Simulation summary

tetragonal tantalum vanadium sulfide (TaVS5) (I4mm) (external pressure of 6 GPa) was studied in PBEsol, where its lattice constant a equals 6.307 Å, its lattice constant c equals 9.362 Å, its density equals 3.497 g/cm³, its mean distance to the nearest neighbour equals 2.146 Å, its shortest distance from V to its first shell of neighbours equals 2.054 Å and its longest distance from V to its first shell of neighbours equals 2.184 Å.

tetragonal hafnium zirconium titanium oxide (HfZr2TiO8) (I-42m) (-2% isotropic strain within the (110) plane) was studied in PBEsol, where its lattice constant a equals 5.031 Å, its lattice constant c equals 10.16 Å, its density equals 6.940 g/cm³, its mean distance to the nearest neighbour equals 1.972 Å, its shortest distance from Hf to its first shell of neighbours equals 2.128 Å and its longest distance from Hf to its first shell of neighbours equals 2.209 Å.

monoclinic ZnCdSi2O6 (Cm) (+0.75% isotropic strain within the (010) plane) was studied in PBEsol, where its lattice constant a equals 11.62 Å, its lattice constant b equals 2.822 Å, its lattice constant c equals 6.013 Å, its density equals 5.634 g/cm³, its mean distance to the nearest neighbour equals 1.835 Å and its shortest distance from Zn to its first shell of neighbours equals 1.940 Å.

Within PBEsol, AuSn8Sb (C222) is found to have a lattice constant a of 6.419 Å, a lattice constant b of 12.00 Å, a lattice constant c of 6.889 Å, a density of 7.937 g/cm³ and a mean distance to the nearest neighbour of 2.902 Å.

triphylite (lithium iron(II) phosphate) (+0.8% isotropic strain within the (100) plane) was studied in PBE (remark: not the ground state), where its lattice constant a equals 10.34 Å, its lattice constant b equals 6.084 Å, its lattice constant c equals 4.771 Å, its density equals 3.492 g/cm³, its mean distance to the nearest neighbour equals 1.710 Å and its shortest distance from Fe to its first shell of neighbours equals 2.071 Å. Experimentally, LiFePO4 (olivine, Pnma) has a = 10.33, b = 6.006, c = 4.69 Å (single crystal, 300 K, Pnma setting, powder XRD, on the paper's own axes). Experimentally, unstrained LiFePO4 (Pnma) has a density of 3.5 g/cm³.

Within PBEsol, trigonal indium scandium nitride (InScN2) (P3m1) is found to have a lattice constant a of 3.536 Å, a lattice constant c of 5.460 Å, a density of 5.274 g/cm³, a mean distance to the nearest neighbour of 2.111 Å and a shortest distance from In to another atom of 2.149 Å.

Within PBEsol, monoclinic Ge5Si3 (Cm) (uniaxial strain ε = +1.5% along [100]) is found to have a lattice constant a of 13.29 Å, a lattice constant b of 3.947 Å, a lattice constant c of 6.825 Å, a density of 4.218 g/cm³, a mean distance to the nearest neighbour of 2.406 Å and a shortest distance from Si to its first shell of neighbours of 2.378 Å.

rhombohedral Li6SbBi (R-3m) (-0.5% isotropic strain within the (0001) plane) was studied in r²SCAN, where its lattice constant a equals 4.649 Å, its lattice constant c equals 22.89 Å, its density equals 4.330 g/cm³, its mean distance to the nearest neighbour equals 2.834 Å, its longest distance from Li to its first shell of neighbours equals 2.901 Å and its strain normal to the (0001) plane equals 0.045 %.

tetragonal Ga3PAs2 (I-4m2) was studied in PBE, where its lattice constant a equals 4.009 Å, its lattice constant c equals 16.97 Å, its density equals 4.749 g/cm³ and its mean distance to the nearest neighbour equals 2.443 Å.

Within PBE, LaBiAl2O6 (I-42m) is found to have a lattice constant a of 5.376 Å, a lattice constant c of 7.692 Å, a density of 7.438 g/cm³ and a mean distance to the nearest neighbour of 2.039 Å.

trigonal magnesium zinc oxide (MgZn2O3) (P3m1) (-0.75% isotropic strain within the (0001) plane) was studied in r²SCAN, where its lattice constant a equals 3.229 Å, its lattice constant c equals 15.63 Å, its density equals 4.778 g/cm³, its mean distance to the nearest neighbour equals 1.966 Å, its shortest distance from Mg to its first shell of neighbours equals 1.953 Å and its longest distance from Mg to its first shell of neighbours equals 1.974 Å.

In2GaAlO6 (Cm) (+2.4% uniaxial strain along [100]) was studied in PBE, where its lattice constant a equals 12.62 Å, its lattice constant b equals 3.153 Å, its lattice constant c equals 6.386 Å, its density equals 5.755 g/cm³, its mean distance to the nearest neighbour equals 1.960 Å and its shortest distance from In to its first shell of neighbours equals 2.030 Å.

rhombohedral strontium nickel lead oxide (SrNi3Pb4O12) (R3) was studied in PBE+U, where its lattice constant a equals 11.36 Å and its lattice constant c equals 7.137 Å.

monoclinic Al-Ag compound AlAg (C2/m) (-0.5% isotropic strain within the (100) plane) was studied in PBE, where its lattice constant a equals 9.805 Å, its lattice constant b equals 2.925 Å, its lattice constant c equals 4.759 Å, its density equals 6.615 g/cm³, its mean distance to the nearest neighbour equals 2.780 Å and its shortest distance from Ag to its first shell of neighbours equals 2.780 Å.

monoclinic Mg10GeBi (C2) was studied in PBE, where its lattice constant a equals 11.00 Å, its lattice constant b equals 5.491 Å, its lattice constant c equals 9.571 Å, its density equals 3.167 g/cm³, its mean distance to the nearest neighbour equals 3.089 Å and its β of the conventional cell equals 107.9 °.

Within PBE+D3(BJ), tetragonal cadmium tin zinc oxide (CdSn2ZnO4) (P4mm) (external pressure of 3 GPa) is found to have a lattice constant a of 3.958 Å, a lattice constant c of 15.29 Å, a density of 6.644 g/cm³, a mean distance to the nearest neighbour of 2.163 Å, a shortest distance from Cd to its first shell of neighbours of 2.174 Å and a longest distance from Cd to its first shell of neighbours of 2.181 Å.